We ran DFT (PBE) on the (11-20) face of trigonal Cd3Se2Te in P3m1 (8.8 Å film) and found that its theoretical lowest direct band-gap energy E_dir is 1.425 eV.
When the (100) surface of Ga3P2As in Imm2 (7.8 Å film) is calculated with HSE06@PBE, the theoretical lowest direct band-gap energy E_dir is 2.025 eV.
When the (010) face of monoclinic PbCd4S5 in C2/m (3.9 Å film) is calculated with DFT (PBEsol), the theoretical lowest direct band-gap energy E_dir is 1.794 eV.
When the (10-10) surface of SrMg2FeH8 in P-3m1 (3.9 Å film) is calculated with hybrid DFT (HSE06) (remark: doubtful), the theoretical lowest direct band-gap energy E_dir is 3.902 eV.
We ran HSE06@PBE on Hf2ZrS2Se4 in Cm and found that its theoretical lowest direct band-gap energy E_dir is 1.529 eV.
When a sheet of Si4H (with Br for the outermost H) is calculated with DFT (PBEsol), the theoretical lowest direct band-gap energy E_dir is 1.475 eV.
We ran HSE03 on a 2D sheet of trigonal Sc2Ge2S5 in P-3m1 (1 layer) and found that its theoretical lowest direct band-gap energy E_dir is 1.355 eV.
When the (11-20) face of trigonal MgCdZnO3 in P3m1 (6.7 Å film) is calculated with DFT (PBE), the theoretical lowest direct band-gap energy E_dir is 1.434 eV.
When a 2D sheet of monoclinic ordered Hf0.5Zr0.5S2 in C2/m (1 layer) is calculated with r2SCAN+rVV10, the theoretical lowest direct band-gap energy E_dir is 1.554 eV.
We ran DFT (PBEsol) on rhombohedral ordered PbSe0.5Te0.5 in R-3m and found that its theoretical lowest direct band-gap energy E_dir is 0.419 eV. Measurements on PbSe0.5Te0.5 (alloy, Fm-3m) find a band gap of 0.3 eV (300 K, optical gap).
We ran hybrid DFT (HSE06) on a 2D sheet of 4H-SnS2 (2 layers) and found that its theoretical lowest direct band-gap energy E_dir is 2.502 eV. When bulk SnS2 (CdI2 type (C6), P-3m1) is measured, the smallest direct gap is 2.88 eV (direct transition, optical absorption).
We ran DFT-LDA on a (10-11) film of Te (about 10 Å thick, with Se for the outermost Te) (remark: doubtful: the gap is so narrow that the bands may be crossed or inverted) and found that its theoretical lowest direct band-gap energy E_dir is 0.131 eV.
When the (100) surface of Ba2CdAs2 in Cmc21 (9.1 Å film) is calculated with PBE+D3, the theoretical lowest direct band-gap energy E_dir is 0.548 eV.
We ran PBE0@PBE on the (010) face of orthorhombic ordered Sn0.5Si0.5O2 in Cmmm (12.7 Å film) and found that its theoretical lowest direct band-gap energy E_dir is 4.367 eV.
When monoclinic Al5InP6 in Cm is calculated with hybrid DFT (HSE06), the theoretical lowest direct band-gap energy E_dir is 2.503 eV.
We ran DFT (PBEsol) on the (11-20) surface of MgCdTe2 in P3m1 (6.9 Å film) and found that its theoretical lowest direct band-gap energy E_dir is 2.178 eV.